Simulation summary

* gahnite (ZnAl2O4): r2SCAN0 volume 9.2 Å³ per atom [expt.: volume 9.44 Å³/atom (diffraction)]
* TiS2 (P-3m1): DFT (r2SCAN) volume 20.2 Å³ per atom [expt.: volume 18.96 Å³/atom (diffraction)]
* AlSe (R-3m): HSE06+D3 volume 24.0 Å³ per atom
* NH4SnBr3 (Pna21), no spin: r2SCAN+rVV10 volume 18.5 Å³ per atom
* AgPt5S8 (F-43m): DFT (r2SCAN) volume 18.6 Å³ per atom
* Ca2ScTaO6 (P21/c): DFT (r2SCAN) volume 12.2 Å³ per atom
* MgRuO4 (P2/c): DFT (r2SCAN) volume 10.7 Å³ per atom
* SnNb16V15O80 (Cm): DFT (r2SCAN) volume 16.6 Å³ per atom
* LaFe2Al10 (Cmcm): DFT (r2SCAN) volume 15.9 Å³ per atom
* Mg5CdO6 (C2/m): DFT (r2SCAN) volume 10.0 Å³ per atom
* Ba2Ga6O11 (Pnnm): hybrid DFT (HSE06) volume 13.6 Å³ per atom
* Li2AgF4 (P2_1/c): DFT (r2SCAN) volume 10.7 Å³ per atom